Simulation summary

Si4TaZr3 (Pm) by PBEsol (remark: without LO-TO splitting) => highest-frequency Γ mode without LO–TO splitting 421 cm^-1
Be3CdTe7Zn3 (R3m) by r²SCAN (remark: without LO-TO splitting) => highest-frequency Γ mode without LO–TO splitting 482 cm^-1
zircon-type HfO4Si by PBEsol (remark: without LO-TO splitting) => highest-frequency Γ mode without LO–TO splitting 1017 cm^-1; vs experimental value: highest zone-centre phonon = 1018 cm⁻¹ (Raman spectroscopy)
MgS4W (P2/c), biaxially strained by -4.5% in the (100) plane, cell otherwise fixed by PBEsol (remark: without LO-TO splitting) => highest-frequency Γ mode without LO–TO splitting 483 cm^-1
6H-CSi (P63mc), ε_biax = +2.4% in the (0001) plane by PBEsol (remark: without LO-TO splitting) => highest-frequency Γ mode without LO–TO splitting 909 cm^-1; vs experimental value: unstrained CSi (3-layer polytype, F-43m): highest zone-centre phonon = 795 cm⁻¹ (Raman)
Ba4Cu (Pm-3m) by PBEsol (remark: without LO-TO splitting) => highest-frequency Γ mode without LO–TO splitting 117 cm^-1
OS8W3 (Cmmm), at p = 8 GPa by HSE06 (remark: without LO-TO splitting) => highest-frequency Γ mode without LO–TO splitting 592 cm^-1
MoS2Se2Sn (P-6m2) by LDA (remark: without LO-TO splitting) => highest-frequency Γ mode without LO–TO splitting 360 cm^-1
CaPbF6 (R-3) by PBEsol+D3 (remark: doubtful: it relaxed to a cell whose proportions differ from the given one's by over 8%; without LO-TO splitting) => highest-frequency Γ mode without LO–TO splitting 514 cm^-1
CoMnSnTi (F-43m), ε_biax = +1.5% in the (001) plane by r²SCAN (remark: without LO-TO splitting) => highest-frequency Γ mode without LO–TO splitting 275 cm^-1
Pb2SeTe2Zn (I-4m2) by r²SCAN (remark: without LO-TO splitting) => highest-frequency Γ mode without LO–TO splitting 165 cm^-1
O5Ta2 (Pmmn) by PBEsol (remark: without LO-TO splitting) => highest-frequency Γ mode without LO–TO splitting 996 cm^-1